Simulation summary

PBEsol predicts that CaAuCd3 in I4mm has a computed band gap of 0.00 eV.
HSE06 gives tetragonal InZrSc2 in P4/mmm (biaxial ε_∥ = -1%, (001) plane) a computed band gap of 0.00 eV.
vdW-DF3-opt1 predicts that rock-salt niobium carbide (shear strain of +1.8% between the [110] and [001] directions) has a computed band gap of 0.00 eV. When unstrained NbC (Fm-3m) is measured, the band gap is 0 eV (a metal, no gap).
LC-ωPBE predicts that Al6BAs7 in R3m (remark: doubtful: the result may have an error that comes from the set-up or the analysis) has a computed band gap of 9.52 eV.
r²SCAN gives monoclinic Bi3AuO6 in P2/m a computed band gap of 1.47 eV.
WC gives orthorhombic CdAuAgMgCa in C2221 (constrained to the CaMgAgAuZn lattice) a computed band gap of 0.00 eV.
HSE06 gives tetragonal Lu2Ba3O7 in I4/mmm (biaxial ε_∥ = +2%, (110) plane) a computed band gap of 0.00 eV.
GW (G0W0 from r²SCAN) predicts that KCaI2Br in P1 (+1% biaxial strain in the (001) plane) has a computed band gap of 6.42 eV.
HISS gives Mn3Pt in R-3m a computed band gap of 0.00 eV. As measured, Mn3Pt (cubic L1_2, Pm-3m) has a band gap of 0 eV (metallic, no gap).
SCAN predicts that monoclinic Hf2SnSiO8 in P2/m (constrained to the SnGe2SiO8 lattice) has a computed band gap of 3.69 eV.
DD-RSH-CAM predicts that monoclinic Ca5B3O9F in Cm (at 2 GPa) has a computed band gap of 8.57 eV.
r²SCAN+D3(BJ) predicts that triclinic Sn2K2Se5S in P1 has a computed band gap of 1.20 eV.
PBEsol predicts that orthorhombic PtSr2P in Amm2 has a computed band gap of 0.00 eV.
HSE06 gives Mg2BiSbO6 in R-3 a computed band gap of 3.83 eV.
DD-RSH-CAM predicts that rhombohedral Al3PO7 in R3m has a computed band gap of 9.95 eV.
AM05 gives orthorhombic SnRuCoMn in Pmmm a computed band gap of 0.00 eV.